DFT results

ordered ScAs0.25Sb0.75 in Cmmm, #65, point defect Se_As, substituted fraction x = 1/4 by HSE12 => DOS near EF (about ±0.4 eV) 0.128 states/eV per atom
MnIr3 in P6_3/mmc, #194 by r²SCAN+rVV10 (remark: not the ground state) => mean atomic volume 14 Å^3/atom
Zr3GaSe in Cmcm, #63 by optPBE-vdW => calculated band gap 0.0 eV
W6IrCo in Pm-3, #200 by r2SCAN => a-axis lattice constant 4.950 Å
CrBO4 in I-4, #82, (100) surface, 4.6 Å thick film by PBEsol => highest spin moment of any atom 0.788 μ_B
ordered In0.5Al0.5As0.5Sb0.5 in P-4m2, #115, neutral point defect V_As, 32-atom supercell, referenced to the pure elements by PET-OMat-S (machine-learned potential) => E_f 2.6 eV
Hf6HgBi2 in P-62m by HSE06 => calculated band gap 0.0 eV
ScNi4Ga in F-43m, #216, point defect Mn_Ni, substituted fraction x = 1/16 by HSE06 => DOS near EF (about ±0.4 eV) 0.399 states/eV per atom, spin polarisation in the vicinity of the Fermi level 5.88 %, total magnetic moment per cell 9.516 μ_B, highest spin moment of any atom 3.834 μ_B
BaSrIn, slab model of the (110) surface, ~14 Å thick, outermost Ba replaced by Na by HSE06 => work function φ 2.7 eV
TeSeF in P-1 by HSE06+D3(BJ) => E_f -0.7 eV atom⁻¹
Rb4Au2SbBi in Amm2, #38 by B1WC => calculated largest eigenvalue gap in the neighborhood of the Fermi level 1.849 eV, calculated E_LUMO − E_HOMO 1.849 eV
antiperovskite Ni3ZnC, point defect Ga_Zn, substituted fraction x = 1/8 by r²SCAN+SOC => DOS near EF (about ±0.4 eV) 0.650 states/eV per atom
ZrNb2N3 in R32, #155 by MS-B86bl => DOS near EF (about ±0.4 eV) 0.329 states/eV per atom
ordered Sc0.8Ga0.2N in Immm, #71 by PBEsol => mean atomic volume 11 Å^3/atom
Ca2Zn2SiGe in P-6m2, (11-20) surface, 8.4 Å film by r2SCAN => CBM depth below vacuum 3.3 eV
NiAu in P4/nmm, #129, (001) surface, 20.8 Å thick film by LDA => work function φ 5.4 eV
MgTl2SnTe4 in I-42m, #121, neutral point defect Sn_i, 32-atom supercell, referenced to the pure elements by r2SCAN (remark: doubtful) => E_f 2.1 eV
Ti7C2N5 in R-3m, #166, point defect O_N (site 2 of 3), O doping level: 6.67% by MS-B86bl => DOS near EF (about ±0.4 eV) 0.333 states/eV per atom
BaAu4As2 in C2/m by HSE06 (remark: doubtful: it includes the strain energy of another functional's geometry) => E_f -0.3 eV atom⁻¹
Ba8AgAs5 in I-4, #82, neutral point defect Ag_As (site 1 of 2), periodic cell with 28 atoms by vdW-DF-C09 (remark: doubtful: the moment doesn't fit the electron count, so bands are partly filled on this k-mesh) => calculated largest eigenvalue gap in the neighborhood of the Fermi level 0.676 eV, calculated E_LUMO − E_HOMO 0.000 eV
CaLaY2Ru in P4/mmm, #123, neutral point defect V_Y (site 1 of 2), 30-atom supercell, referenced to the pure elements by r2SCAN => E_f 1.8 eV
ordered NiSe1.5S0.5 in C2/m, #12, free-standing 2D crystal, 1-layer by rVV10 => ionization energy 5.2 eV
TaSe4 in P4/mcc, #124, (110) surface, 8.3 Å thick film by r2SCAN => mean nearest-neighbour distance 2.467 Å, film thickness t from the outermost nuclear positions 8.055 Å, min. internuclear distance 2.334 Å
orthorhombic CuGeO3 in Pmma, Al substituting for Cu, 1 in 8 by r²SCAN+D3(BJ) (remark: not the ground state) => a-axis lattice constant 8.352 Å, cell length b 2.944 Å, lattice parameter c 4.758 Å, mean dopant–neighbour distance over the 4 closest atoms 1.834 Å, ΔV/V (per-atom volumes) -0.356 %
Sc5Sb4Bi in Immm, neutral Sc interstitial, 30-atom cell, from the pure elements by MACE-MPA-0 (machine-learned potential) => E_f 2.3 eV
ordered InSe0.875S0.125 in P3m1, #156 by RS-DDH => calculated largest eigenvalue gap in the neighborhood of the Fermi level 1.228 eV, calculated E_LUMO − E_HOMO 1.228 eV
beta-Y2NCl3 by r2SCAN => mean atomic volume 23 Å^3/atom [experiment: volume = 21.86 Å³/atom (diffraction)]
Hg3Zn5FeSe9 in P3, #143, well-separated dopants by r2SCAN (remark: doubtful: the moment doesn't fit the electron count, so bands are partly filled on this k-mesh) => total magnetic moment per cell 8.172 μ_B, highest spin moment of any atom 3.512 μ_B
rhombohedral lanthanum ferrite by r2SCAN => E_f -2.8 eV atom⁻¹ [experiment: LaFeO3 (Pnma): formation enthalpy = -1351 kJ/mol, or -2.801 eV/atom (compiled experimental thermochemistry)]
Mg2ZnTe3 in Cc, #9, (010) surface, 20.1 Å thick film by HSE06 => calculated direct gap Eg,dir 2.956 eV
HfSnO4 in P-42_1m, #113, neutral point defect V_O (next to 1 Hf and 2 Sn), 24-atom supercell, referenced to the pure elements by MACE-MPA-0 (machine-learned potential) => E_f 4.6 eV
bismuth oxyselenide in I4/mmm, #139, point defect Co_Bi, substituted fraction x = 1/10 by r²SCAN+rVV10 => calculated largest eigenvalue gap in the neighborhood of the Fermi level 0.702 eV, calculated E_LUMO − E_HOMO 0.702 eV